1. tetragonal AlCuGeTe4 in I-4, No. 82: DFT (r2SCAN) κL along a at room temperature (BTE, r2SCAN) 5.32 W/mK, lattice thermal conductivity along the b axis at room temperature (BTE, r2SCAN) 5.32 W/mK, lattice contribution to the c-axis thermal conductivity at room temperature from Boltzmann transport theory at the r2SCAN level 5.15 W/mK, Λ50 at room temperature (phonon BTE, r2SCAN) 90.5 nm, r2SCAN-BTE orientationally averaged lattice thermal conductivity at room temperature in the isotopically pure limit 5.38 W/mK, proportion of heat-carrying phonon scattering due to four-phonon interactions in an r2SCAN BTE calculation at room temperature 8.1 %
2. Si2Se in Cmcm: DFT (r2SCAN) theoretical density 3.36 g/cm^3, decomposition energy ΔEd (compound minus competing phases) 284 meV atom⁻¹, atomization energy per atom 3.93 eV atom⁻¹, electronic DOS g(EF) 0.10 per eV per atom
3. Hf3ZrC2 in R-3m, element: Hf: a learned potential, harmonic, on a structure that the potential relaxed and DFT didn't wavenumber of the lowest-lying q = 0 optical phonon computed with an ML potential (negative for an unstable mode) 116 cm-1, highest zone-centre mode wavenumber from an ML force field neglecting LO/TO splitting 620 cm-1, lowest phonon frequency at cell-doubling wavevectors from a machine-learning potential (negative if imaginary) 45 cm-1, imaginary soft-mode frequency from an ML potential (most negative value, 0 if none) 0 cm-1, maximum phonon frequency (machine-learning potential) 622 cm-1, average vibrational frequency calculated with a machine-learned force field 290 cm-1
4. rhombohedral FeMn2O6Ta in R3, No. 146, transition: Néel: HSE06 fit to orders paramagnetic Curie temperature θp by energy-mapping analysis with HSE06 -320 K
5. CdGeO3 in C2/c: DD-r²SCANH with spin-orbit coupling Eg^dir − Eg (DD-r2SCANH) 0.17 eV
6. rhombohedral Cd4Se5Zn in R3m, No. 160: r²SCAN+rVV10 theoretical density 5.56 g/cm^3, decomposition energy ΔEd (compound minus competing phases) 17 meV atom⁻¹, atomization energy per atom 2.77 eV atom⁻¹
7. La4GaTe3 in P2/c, (10-1) surface: DFT (r2SCAN) work function Φ 3.04 eV
8. trigonal AsPt in P-3m1, No. 164: DFT (r2SCAN) modulus of rigidity (G) 33 GPa, Young's modulus of elasticity 92 GPa
9. monoclinic AgBi2ClSe3 in C2/m, No. 12, temperature: 900, bands: hse06, carriers: electrons, doping: 19: strained cells' stresses (r²SCAN+rVV10) longitudinal elastic stiffness given to AMSET 55 GPa
10. orthorhombic MoN2Ti in Pmmn, No. 59: DFT (r2SCAN) calculated band gap 0.00 eV
11. hexagonal CInNbV (10-10) surface in P63mc, No. 186: DFT (r2SCAN) work function Φ 4.02 eV
12. orthorhombic B2Ru: linear response in r²SCAN λe-ph 0.39 [measured: electron–phonon coupling constant = 0.45 (polycrystal, by McMillan's formula, McMillan formula)]
13. monoclinic Ag4Ga in P21/m, No. 11: DFT (r2SCAN) modulus of rigidity (G) 21 GPa, Young's modulus of elasticity 58 GPa
14. orthorhombic GaSbSe3 (001) surface in Pnma, No. 62: r²SCAN+rVV10 E_surf 0.18 J m-2
15. clinopyroxene CaGe2O6Zn in C2/c, No. 15: DFT (r2SCAN) calculated smallest direct gap 3.35 eV, calculated band gap including spin-orbit coupling 3.29 eV
16. monoclinic BiO3Sr: the Bethe-Salpeter equation for an X-ray absorption spectrum (on r²SCAN's bands) (remark: at one of O's 3 sites) Bethe–Salpeter O 1s photoabsorption cross section at the lowest-energy peak 1.34 Mb
17. cubic CHoRu3 in Pm-3m, No. 221: r²SCAN, for the best-conducting or the mean polarisation (remark: above a zero of ε1 at 1.29 eV that is too damped to count) lowest plasmon energy ħω_p (highest-conductivity or averaged polarization) 8.22 eV
18. orthorhombic As3Ni4Sn in Imm2, No. 44: r²SCAN, with independent particles thin-film extinction coefficient (k) at λ = 248 nm 2.67, refractive index n of the film at 248 nm 1.85
19. tetragonal As2Be in I4122, No. 98, temperature: 300, mass of: Be, mass: 65.4: Boltzmann equation in r²SCAN+rVV10, with Be's mass set to 65.4 relative coherence contribution to the lattice thermal conductivity at room temperature (BTE, r2SCAN, one element's mass changed) 2.38 %, four-phonon contribution to the total scattering rate of heat-carrying phonons at room temperature with one element's mass modified (BTE, r2SCAN) 6.6 %, phonon mean free path at 50% cumulative lattice thermal conductivity at room temperature (BTE, r2SCAN, one element's mass changed) 34.2 nm, lattice thermal conductivity along the a axis at room temperature from the Boltzmann transport equation in r2SCAN with the atomic mass of one element changed 4.09 W/mK, b-axis lattice thermal conductivity at room temperature (BTE, r2SCAN) with the atomic mass of one element changed 4.09 W/mK, κL along c at room temperature (r2SCAN BTE, mass of one atomic species changed) 5.73 W/mK
20. cubic CuS8Sc5 in F-43m, No. 216: DFT (r2SCAN) calculated band gap 1.23 eV
21. orthorhombic Ba2BiInSe5 in Cmc21, No. 36: r²SCAN+rVV10 atomic volume 30.4 Å³/atom [measured: volume = 30.29 Å³/atom (293 K, diffraction)]
22. rhombohedral AlSc4Zn3 in R-3m, No. 166: DFT (r2SCAN) net magnetization 0.00 Bohr magnetons per atom
23. tetragonal GeHf2Sb3 in P-4m2, No. 115: r²SCAN with spin-orbit coupling r2SCAN mean spin splitting at EF 35 meV
24. orthorhombic Mg2SSe in Pna21, No. 33: hybrid DFT (HSE06) net magnetization 0.00 Bohr magnetons per atom